Within r²SCAN, ScAgTe2O8 (Cmmm) is found to have a calculated bandgap energy of 0.0 eV.
The (101) surface of Al3 Ni2 Pd1 (P4/mmm) (5.5 Å thick layer) was studied in HSE, where its calculated bandgap energy equals 0.0 eV.
germanium(II) sulfide (R3m) was studied in DFT-LDA, where its calculated bandgap energy equals 0.3 eV. Experiment gives GeS (Pnma) a band gap of 1.59 eV (single crystal, room-temperature absorption).
The (11-20) surface of F6 K1 Rh1 (R-3m) (7.5 Å thick layer) was studied in GGA-PBEsol, where its calculated bandgap energy equals 0.0 eV.
Within HSE, the (110) surface of barium divanadate (C2/m) (12.3 Å thick layer) is found to have a calculated bandgap energy of 5.1 eV. In the lab, bulk Ba2V2O7 (P-1) shows a band gap of 3.09 eV (powder, UV-visible absorption edge).
Within HSE06+D3, an atomically thin sheet of S1 Se1 Zr1 (P2/m) (3-layer) is found to have a calculated bandgap energy of 1.2 eV. Measurements on S1 Se1 Zr1 (P-3m1) find a band gap of 1.46 eV (single crystal, n-type, approximate).
The (001) surface of Cr1 N5 Nb4 (I4/m) (4.3 Å thick layer) was studied in HSE, where its calculated bandgap energy equals 0.0 eV.
Within r²SCAN, cubic lanthanum aluminium oxide is found to have a calculated bandgap energy of 4.0 eV. Experimentally, LaAlO3 (perovskite) has a band gap of 5.6 eV (d-state bandgap).
Within HSEsol, Ge2 Y1 Zn2 (Cmcm) is found to have a calculated bandgap energy of 0.0 eV.
Mg2CdZnSe4 (I-42m) was studied in HISS, where its calculated bandgap energy equals 3.1 eV.
Within HSE, the (100) surface of Ge2 Hf1 Ni2 (P4/nmm) (7.5 Å thick layer) is found to have a calculated bandgap energy of 0.0 eV.
Within optB86b-vdW, an atomically thin sheet of Se1 Te1 Zr1 (P2_1/m) (thickness 1 layer) is found to have a calculated bandgap energy of 0.0 eV.
Rh1 Ru1 Zr2 (Amm2) was studied in optPBE-vdW, where its calculated bandgap energy equals 0.0 eV.
A slab cut parallel to the (010) plane of Ba2 In1 P1 Pb1 (~10 Å thick, indexed on the ordered crystal's axes) was studied in optPBE-vdW (remark: doubtful: the gap is so narrow that the bands may be crossed or inverted), where its calculated bandgap energy equals 0.1 eV.
Within HSE, Hf1 Mg1 Zn1 Zr1 (P4mm) is found to have a calculated bandgap energy of 0.0 eV.
The (11-20) surface of Au5 In2 Sb2 (P-3m1) (4.1 Å thick layer) was studied in r²SCAN, where its calculated bandgap energy equals 0.0 eV.
The (001) surface of V3SiC (Pnma) (16.7 Å film) was studied in HSE, where its calculated bandgap energy equals 0.0 eV.
Within r²SCAN+rVV10, Mo1 O6 V2 (P4_2/mnm) is found to have a calculated bandgap energy of 0.0 eV.
ytterbium orthoniobate (I4_1/amd) was studied in HSE (remark: 4f levels left out), where its calculated bandgap energy equals 5.7 eV. In experiments on YbNbO4 (monoclinic fergusonite, C2/c), the band gap is 4.9 eV (powder, UV-vis diffuse reflectance).
Co3 Ir1 Mn4 Rh4 Si4 (P-43m) was studied in HSE, where its calculated bandgap energy equals 0.0 eV.
Within HSE, Na1 O3 Ru1 (C2/m) is found to have a calculated bandgap energy of 0.0 eV.
The (10-10) surface of thallous nitrite (P3_121) (6.4 Å thick layer) was studied in HSE12s, where its calculated bandgap energy equals 3.5 eV.
Within SOGGA, an atomically thin sheet of Bi2 In2 Sb2 Te9 (C2/m) (2-layer) is found to have a calculated bandgap energy of 0.3 eV.
The (11-20) surface of Sn2Ge3C (P3m1) (3.9 Å film) was studied in r²SCAN, where its calculated bandgap energy equals 0.5 eV.
Within DFT-LDA, the (100) surface of Ag1 Mg1 Zn2 (I-4m2) (8.2 Å thick layer) is found to have a calculated bandgap energy of 0.0 eV.
Within HSE, the (100) surface of ordered InP0.4As0.6 (I-4m2) (4.2 Å thick layer) is found to have a calculated bandgap energy of 2.2 eV. Measurements on InP0.4As0.6 (alloy, F-43m) find a band gap of 0.79 eV (film, 77 K, photoluminescence).
The (110) surface of Cu1 La1 Ni1 Y1 (F-43m) (9.8 Å thick layer) was studied in r²SCAN, where its calculated bandgap energy equals 0.0 eV.
The (100) surface of BaGaAl (P4/nmm) (11.1 Å film) was studied in PBEsol+D3(BJ), where its calculated bandgap energy equals 0.0 eV.
Within SOGGA, the (010) surface of Cu2CdGeSe4 (Pmn21) (13.7 Å film) is found to have a calculated bandgap energy of 0.3 eV. In experiments on bulk Cu2CdGeSe4 (orthorhombic, Pmn21), the band gap is 1.2 eV.
The (100) surface of Fe4 Ni5 (I4/mmm) (11.3 Å thick layer) was studied in HSE, where its calculated bandgap energy equals 0.0 eV.
Within GGA-PBEsol, the (11-20) surface of Cl6 Hg1 Rb1 Tl1 (P312) (13.6 Å thick layer) is found to have a calculated bandgap energy of 2.3 eV.
Within SCAN+rVV10, AgGaTe2 (Pmn21) is found to have a calculated bandgap energy of 0.0 eV. In the lab, AgGaTe2 (I-42d) shows a band gap of 1.32 eV.